[MS2] ScRh3 (space group Pm-3m): heat of formation = -0.6 eV/atom [experimental value: formation enthalpy -207 kJ/mol, or -0.536 eV per atom (give or take 0.015, by direct synthesis calorimetry)]
[OFR2] Fe₃Al (triiron aluminide) (space group Fm3̄m, #225): magnetic moment per atom = 1.5 Bohr magnetons per atom [experimental value: saturation moment per atom 1.3 μB]